orthorhombic MgZn$_{2}$O$_{3}$ [Cmc2$_{1}$], under +3% shear between [010] and [100] by LDA → theoretical band gap 1.7 eV; vs expt.: MgZn2O3 (alloy, P63mc): band gap 3.99 eV (film, optical transmission)